Computed values

Crystal & Space group & System & expt. & Method & Remark & Result \\
\hline
Cu & Fm-3m & - & shear modulus = 48 GPa (fcc), Young's modulus = 124 GPa (fcc), C11 = 166.1 GPa (fcc, single crystal, 298 K), C12 = 121.4 GPa (fcc), C44 = 75.6 GPa (single crystal, 300 K, ultrasonic pulse-echo), Poisson's ratio = 0.33 (polycrystal, cast) & GFN1-xTB (tight binding) & - & G_VRH 17.79 GPa; Young's modulus (Voigt–Reuss–Hill average) 49.33 GPa; single-crystal elastic constant C11 86.64 GPa; single-crystal elastic constant C12 65.00 GPa; single-crystal elastic constant C44 24.83 GPa; isotropic Poisson ratio (VRH) 0.386 \\
In3GaAs2Bi2 & P-4m2 & - & - & MACE-MPA-0+D3(BJ) (machine-learned potential) & - & G_VRH 15.54 GPa; Young's modulus (Voigt–Reuss–Hill average) 42.25 GPa; single-crystal elastic constant C11 72.57 GPa; single-crystal elastic constant C12 30.20 GPa; single-crystal elastic constant C13 44.95 GPa; single-crystal elastic constant C33 65.44 GPa \\
SnGeS2 & R-3m & - & - & GGA-PBE & doubtful: it includes the strain energy of another functional's geometry & formation enthalpy -0.3 eV/atom \\
MgZnO2 & R-3m & (0001)-plane biaxial strain: -4.5% & - & GGA-PBEsol & - & a 2.872 angstrom; lattice parameter c 15.04 angstrom; ρ 5.644 g/cc; mean nearest-neighbour distance 2.065 angstrom; shortest Zn–neighbor distance in the first coordination shell 2.106 angstrom; first-shell Zn bond distance (max.) 2.106 angstrom \\